First-principles data

tetragonal scheelite VBiO4 (I41/a), temp. 300 K
functional: r2SCAN
κ_lat: 1.7 W m⁻¹ K⁻¹
phonon thermal conductivity of the isotopically pure crystal: 1.7 W m⁻¹ K⁻¹
phonon thermal conductivity for a grain size of 100 nm: 1.6 W m⁻¹ K⁻¹
lattice component of thermal diffusivity: 0.66 mm²/s
isochoric volumetric heat capacity: 2.52 MJ/(m³ K)
C_v-weighted anharmonic phonon linewidth as % of frequency: 6.4
expt.: VBiO4 (C2/c): thermal conductivity = 1.74 W/(m K) (polycrystal, 96% dense, 295 K, laser flash diffusivity with DSC heat capacity)

SnFeF6 (P-1), temp. 300 K
functional: r2SCAN+U
a-axis lattice thermal conductivity: 3.5 W m⁻¹ K⁻¹
κ_L along b: 3.7 W m⁻¹ K⁻¹
lattice thermal conductivity κ_l in the c direction: 4.4 W m⁻¹ K⁻¹

Cu2Na2Si4O11 (P-1), temp. 600 K
functional: r2SCAN
a-axis lattice thermal conductivity: 2.4 W m⁻¹ K⁻¹
κ_L along b: 1.8 W m⁻¹ K⁻¹
lattice thermal conductivity κ_l in the c direction: 1.2 W m⁻¹ K⁻¹

Al2O3 (Pbca), temp. 600 K
functional: r2SCAN
κ_lat: 9.4 W m⁻¹ K⁻¹
phonon thermal conductivity of the isotopically pure crystal: 9.4 W m⁻¹ K⁻¹
phonon thermal conductivity for a grain size of 100 nm: 7.8 W m⁻¹ K⁻¹
lattice component of thermal diffusivity: 2.2 mm²/s
isochoric volumetric heat capacity: 4.34 MJ/(m³ K)
C_v-weighted anharmonic phonon linewidth as % of frequency: 2.0

CdO (P63/mmc), temp. 300 K
functional: r2SCAN
κ_lat: 15 W m⁻¹ K⁻¹
phonon thermal conductivity of the isotopically pure crystal: 16 W m⁻¹ K⁻¹
phonon thermal conductivity for a grain size of 100 nm: 8.3 W m⁻¹ K⁻¹
lattice component of thermal diffusivity: 6.5 mm²/s
isochoric volumetric heat capacity: 2.35 MJ/(m³ K)
C_v-weighted anharmonic phonon linewidth as % of frequency: 3.2

AuAgS2 (C2/m), temp. 600 K
functional: r2SCAN+rVV10
a-axis lattice thermal conductivity: 0.57 W m⁻¹ K⁻¹
κ_L along b: 2.7 W m⁻¹ K⁻¹
lattice thermal conductivity κ_l in the c direction: 1.6 W m⁻¹ K⁻¹

BiTeSe (C2/m), at 300 K
functional: r2SCAN+rVV10
a-axis lattice thermal conductivity: 1.1 W m⁻¹ K⁻¹
κ_L along b: 2.4 W m⁻¹ K⁻¹
lattice thermal conductivity κ_l in the c direction: 1.2 W m⁻¹ K⁻¹

CuY3SiSe7 (P63), temp. 300 K
functional: r2SCAN
κ_lat: 1.4 W m⁻¹ K⁻¹
phonon thermal conductivity of the isotopically pure crystal: 1.4 W m⁻¹ K⁻¹
phonon thermal conductivity for a grain size of 100 nm: 1.1 W m⁻¹ K⁻¹
lattice component of thermal diffusivity: 0.82 mm²/s
isochoric volumetric heat capacity: 1.68 MJ/(m³ K)
C_v-weighted anharmonic phonon linewidth as % of frequency: 2.0